| Crystal | Symmetry | System | Theory | Remark | Result | observed |
|---|---|---|---|---|---|---|
| Zr2SiAsTe2 | P-4m2 | - | HSE06+D3(BJ) | - | lowest optical phonon at the zone centre (negative if imaginary) 80.73 cm⁻¹ | - |
| Cs2SCl4IBr | I4mm | - | HSE06 | - | volume 35 Å³/atom | - |
| Au4V | C2/m | - | r2SCAN | - | volume 17 Å³/atom | - |
| Mg2Al2S3Te2 | P-3m1 | at 4.5 GPa | LDA | - | volume 21 Å³/atom | - |
| TiNbSi2 | Immm | - | PBEsol | - | lowest optical phonon at the zone centre (negative if imaginary) 71.46 cm⁻¹ | - |
| L12 MnNi3 | Pm-3m | -1% uniaxial strain along [001] | HISS | doubtful: the run may have ended in a false, metastable or unconverged electronic or spin state; without LO-TO splitting | highest zone-center phonon 298 cm-1 | - |
| IrO2 | P42/mnm | +1.5% uniaxial strain along [001] | MS-B86bl | - | volume 11 Å³/atom | unstrained IrO2 (P42/mnm): volume 10.68 Å³/atom (diffraction) |
| NbAsP | C2/m | [001]–[010] shear strain: +3.6% | PBEsol | - | energy relative to the unstrained cell 7.361 meV/atom; shear stress 3.916 GPa | - |
| ZnLiN | R3m | - | LDA | - | formation energy -0.4 eV/atom | ZnLiN (F-43m): formation enthalpy -137 kJ/mol (powder, high-temperature oxide melt drop solution calorimetry) |
| RhLuH6 | R-3m | fixed LaRhH6 cell | SevenNet-0 (machine-learned potential) | - | lowest optical phonon at the zone centre (negative if imaginary) -403.2 cm⁻¹ | - |
| CoRuPd2Si2 | P-4m2 | - | BEEF-vdW | - | magnetic moment 0.3 μB/atom | - |
| SiC | P-6m2 | under 1 GPa pressure | GFN1-xTB (tight binding) | - | volume 15 Å³/atom | SiC (R3m) at ambient pressure: volume 10.36 Å³/atom (diffraction) |
| YHBrI | P63mc | [0001] axis strained uniaxially by -1% | r2SCAN+D3(BJ) | without LO-TO splitting | highest zone-center phonon 1009 cm-1 | - |
| In2ZnLa3 | P4/mmm | +0.75% (001) biaxial strain | r2SCAN+SOC | - | density of states within about 0.2 eV of the Fermi level 0.811 states/eV per atom; energy relative to the unstrained cell 0.609 meV/atom; mean in-plane stress, positive in tension 0.408 GPa | - |
| Ag2RbFrTe2 | C2/m | - | HISS | - | computed band gap 1.5 eV | - |
| Sn2GeSSe5 | P3m1 | - | MS0 | doubtful: the gap is so narrow that the bands may be inverted | electron effective mass 0.44 m_e | - |
| Hg3CdRh2 | Cmmm | [010] axis strained uniaxially by +3% | PBEsol | - | volume 18 Å³/atom | - |
| GaLaSi | Pmmm | - | r2SCAN | - | volume 23 Å³/atom | - |
| 1T-NbTe2 | - | - | BEEF-vdW | - | density of states within about 0.2 eV of the Fermi level 0.675 states/eV per atom; mean Fermi velocity 4.280 10⁵ m/s | - |
| LuHBr2 | P63/mmc | - | vdW-DF-C09 | - | bulk modulus 35 GPa | - |
| BiRbK2F6 | R3 | - | vdW-DF-cx | - | volume 20 Å³/atom | - |
| CuAgS2C2O6F6 | R3 | - | r2SCAN+rVV10 | doubtful: it includes the strain energy of another functional's geometry | formation energy -1.3 eV/atom | - |
| Zr4GaGeC2 | P-6m2 | - | HSE03 | - | density of states within about 0.2 eV of the Fermi level 0.299 states/eV per atom | - |
| Zn3HgSTe3 | P3m1 | +2.4% (10-10) biaxial strain, out-of-plane dimension fixed | PBEsol | - | energy relative to the unstrained cell 10.97 meV/atom; mean in-plane stress, positive in tension 2.563 GPa | - |